cubic As1 Rh2 [Fm3̄m, No. 225] | r²SCAN | incompressibility 210 GPa
CaSnC4N4S4 [C2], on the lattice of CaPbC4N4S4 | GGA-PBEsol (remark: without LO-TO splitting) | highest optical phonon frequency at Γ 2047 1/cm
orthorhombic Ba2 O6 Ti1 Zr1 [Amm2, No. 38] | HSE | calculated minimum direct energy gap 4.758 eV
monoclinic F2 Se1 Te1 Y2 [C2/m, No. 12], +0.5% equibiaxial strain in (010) | GGA-PBEsol | lowest zone-centre optic mode frequency (negative when imaginary) 33.87 1/cm
Ge9C [R3m], +0.8% uniaxial strain along [0001] | r²SCAN | mean transverse strain ε_trans -0.131 %
trigonal Be1 H1 P1 Sr1 [P3m1, No. 156] | PET-OMAD-S (machine-learned potential) | lowest zone-centre optic mode frequency (negative when imaginary) 192.2 1/cm
L12 TaRh₃ [Pm3̄m, No. 221], +2.4% uniaxial strain parallel to [001] | TM | mean atomic volume 14.6 Å^3/atom; vs experiment: unstrained TaRh3 (Pm-3m): volume 14.38 Å³/atom (diffraction)
trigonal Se1 Sn1 Te1 [P3̄m1, No. 164], in the TiSeTe lattice | BEEF-vdW | electronic density of states near the Fermi level (within about 0.2 eV) 0.443 states/eV per atom
monoclinic Cl3 Hg3 N1 [Pm, No. 6] | PET-OMat-S (machine-learned potential) (remark: without LO-TO splitting) | highest optical phonon frequency at Γ 517 1/cm
hexagonal Al3 Au1 La3 Si2 [P6̄2m, No. 189] | LAK | electronic density of states near the Fermi level (within about 0.2 eV) 0.448 states/eV per atom
rhombohedral K1 Nb1 Se3 [R3̄, No. 148] | DFT-LDA | calculated minimum direct energy gap 1.083 eV
orthorhombic F2 Li1 Rb1 [Cmcm, No. 63] | r²SCAN | me* 0.55 mₑ
tetragonal rubidium hexachlorotellurate(IV) (Rb₂TeCl₆) [I4/m, No. 87] | r2SCAN+D3(BJ)-ATM (remark: doubtful) | orientationally averaged effective hole mass (harmonic average) 2.014 mₑ
tetragonal Ca1 Li1 N1 [P4₂/mmc, No. 131] | r²SCAN | E_f -0.79 eV/atom; vs experiment: Ca1 Li1 N1 (Pnma): formation enthalpy -217 kJ/mol, or -0.749 eV/atom (powder, high-temperature oxide melt drop solution calorimetry)
D022 NbPd3 [I4/mmm] | rev-vdW-DF2 (remark: without LO-TO splitting) | highest optical phonon frequency at Γ 208 1/cm
monoclinic copper germanium sulphide [Cc, No. 9], +1.6% uniaxial strain parallel to [001] | r2SCAN+D3(BJ) | E(ε) − E(0) 1.383 meV per atom | uniaxial stress (+ tensile, − compressive) 1.547 GPa
monoclinic Cs1 H5 K2 Tl2 [C2/m, No. 12] | GGA-PBEsol | mean distance between the thallium site and the 5 closest atoms 2.636 Å
monoclinic Al1 I6 In1 Na4 [C2/m, No. 12] | r2SCAN+SOC (remark: doubtful) | me* 0.33 mₑ
orthorhombic Cr3 Fe1 W2 [Amm2, No. 38] | GGA-PBEsol | electronic density of states near the Fermi level (within about 0.2 eV) 0.989 states/eV per atom | spin polarization near EF 33.64 % | Hill-averaged shear modulus GH 102.3 GPa | VRH Young's modulus 273.2 GPa | highest spin moment of any atom 1.676 μB | isotropic Poisson ratio (VRH) 0.335
ZrGeO4 [Cmmm] | DFT-LDA | E_f -2.94 eV/atom
tetragonal Ge1 Ni3 Zr8 [P422, No. 89] | r2SCAN+rVV10 | mean atomic volume 18.6 Å^3/atom
hexagonal Ag3 Nb4 [P6/mmm, No. 191] | r²SCAN | electronic density of states near the Fermi level (within about 0.2 eV) 0.895 states/eV per atom
orthorhombic Se1 Si2 [Cmcm, No. 63], 2 GPa | rVV10 | electronic density of states near the Fermi level (within about 0.2 eV) 0.036 states/eV per atom
tetragonal B2 La2 Ni1 Pd1 Rh4 [I4/mmm, No. 139], +1.5% uniaxial strain parallel to [001] | HSE | calculated band-gap energy 0.00 eV